First-principles data

Q: What does r²SCAN give for Hf3CP2 (space group Immm)?
A: The crystallographic density Dx is 10.47 g/cm3, the mean nearest-neighbour distance is 2.437 Å, the unit-cell parameter a is 3.483 Å, the unit-cell parameter b is 5.068 Å, the c lattice constant is 10.95 Å and the average distance from the P site to its 6 nearest neighbors is 2.606 Å.

Task: estimate the HSE06 result for Sc3AsS2 (space group P-3m1, #164) (remark: doubtful: it includes the strain energy of another functional's geometry).
Answer: formation energy -1.90 eV per atom

Task: estimate the PET-OMat-S (machine-learned potential) result for SnCu2La2 (space group Cmmm, #65).
Answer: Hill-averaged shear modulus GH 20.42 GPa, VRH Young's modulus 54.86 GPa, ν (Hill average) 0.343, longitudinal sound speed in the polycrystalline material 3.454 km/s, speed of sound (shear waves, polycrystal) 1.687 km/s and Debye temperature derived from elastic moduli 194.9 K

Q: What does GGA-PBEsol give for Sn4PdCo (space group P4/mmm, #123) (remark: without LO-TO splitting)?
A: The ω_max(Γ) is 187 cm-1.

Task: estimate the r²SCAN result for AlNaSe2 (space group R-3m, #166).
Answer: mean atomic volume 20.9 Å³/atom
Measurements on AlNaSe2 (C2/c) find a volume of 24.88 Å³/atom (diffraction).

Q: What does LAK give for AlRh2Li (space group Fm-3m, #225)?
A: The density of states within about 0.2 eV of the Fermi energy is 0.530 states/eV per atom and the Fermi velocity averaged over the Fermi surface is 6.786 10⁵ m/s.

Task: estimate the GGA-PBEsol result for Ti3Nb3Pt2 (space group Pmm2).
Answer: incompressibility 202 GPa

Task: estimate the SevenNet-l3i5 (machine-learned potential) result for Cu2SiS3 (space group Cmc2_1, #36) ((001) in-plane biaxial strain of -3%, no out-of-plane cell relaxation) (remark: without LO-TO splitting).
Answer: ω_max(Γ) 550 cm-1

Task: estimate the GGA-PBEsol result for CsRbTe2 (space group Pmc21) (+1% biaxial strain in the (001) plane).
Answer: mean atomic volume 40.8 Å³/atom

Task: estimate the GGA-PBEsol result for Cd2MgS3 (space group P63mc).
Answer: mean atomic volume 24.0 Å³/atom

Q: What does GGA-PBEsol give for BiLi4K2Sb (space group Pmm2, #25) (remark: without LO-TO splitting)?
A: The ω_max(Γ) is 386 cm-1.

Q: What does r²SCAN give for ZnSnO2 (space group P6_3mc, #186)?
A: The electron band mass is 0.45 m₀.

Task: estimate the non-SCC DFTB (tight binding) result for 15R-SiC (space group R3m, #160) ((11-20) in-plane biaxial strain of +1.6%, no out-of-plane cell relaxation).
Answer: strain energy Es 7.891 meV per atom and direction-averaged in-plane stress σip (positive for tension) 6.897 GPa

Q: What does MACE-MPA-0 (machine-learned potential) give for SrMgS2O8 (space group P-3m1)?
A: The mean atomic volume is 13.8 Å³/atom.

Task: estimate the MACE-MPA-0 (machine-learned potential) result for Ba2Bi2O2Se3 (space group C2/m).
Answer: formation energy -1.58 eV per atom

Q: What does PET-OMAD-S+D3(BJ) (machine-learned potential) give for PtZrHfS6 (space group P3m1, #156)?
A: The incompressibility is 57 GPa.